{"compound": "AgSb2AlTe5", "space_group": "P3m1", "method": "DFT (r2SCAN)", "N(E) within ~0.4 eV of E_F [states/eV per atom]": 0.214}
{"compound": "Ta5NbO15", "space_group": "P1", "method": "DFT (PBEsol)", "ΔH_mix relative to Ta2O5 (Cm) and Nb2O5 (Cm) [meV atom⁻¹]": 1.751}
{"compound": "WSiC2", "space_group": "P3m1", "system": "Fe_W center, 25% Fe", "method": "DFT (PBEsol)", "cell parameter a [Å]": 3.070, "unit-cell edge length c [Å]": 5.488, "average bond length at the dopant site (4 nearest neighbors) [Å]": 1.938, "per-atom volume change ΔV/V_0 [%]": -2.823}
{"compound": "NiPS3 (nickel phosphorus trisulfide)", "space_group": "C2/m", "system": "sheet, 1 layer", "method": "DFT (r2SCAN)", "remark": "not the ground state", "electron affinity [eV]": 4.8}
{"compound": "CsCl-type LiPd", "method": "LDA (VWN)", "N(E) within ~0.4 eV of E_F [states/eV per atom]": 0.329}
{"compound": "rock-salt aluminum nitride", "method": "DFT-LDA", "compression modulus [GPa]": 269, "expt.": "bulk modulus 295 GPa (powder, diamond anvil cell equation of state)"}
{"compound": "Si3C", "space_group": "P-1", "system": "B_C center, 1 in 8", "method": "DFT (r2SCAN)", "cell parameter a [Å]": 3.397, "b-axis lattice constant [Å]": 6.104, "unit-cell edge length c [Å]": 6.138, "mean nearest-neighbor distance d_NN of the dopant site [Å]": 1.706, "per-atom volume change ΔV/V_0 [%]": 0.237}
{"compound": "Ru", "system": "(10-10) film, about 12 Å thick, with Fe for the outermost Ru", "method": "DFT (PBE)", "net magnetization [μB/atom]": 0.5}
{"compound": "rock-salt lead telluride", "system": "Sb_Te center, 1 in 16", "method": "SevenNet-l3i5 (machine-learned potential)", "energy of substitution [eV]": 0.9}
{"compound": "NiBNBi", "space_group": "P4/nmm", "system": "sheet, 1 layer", "method": "PBE+D3(BJ)", "mean nearest-neighbor separation [Å]": 1.882, "vertical distance between the top and bottom atoms [Å]": 5.173, "cell parameter a [Å]": 3.620}
{"compound": "BC8 carbon", "system": "(001) slab, 6.7 Å film, hydrogen-capped", "method": "PBE0@PBE", "VBM depth below vacuum [eV]": 4.6}
{"compound": "Zr4CuHg", "space_group": "P4/mmm", "method": "DFT (PBE)", "heat of formation [eV/atom]": -0.2}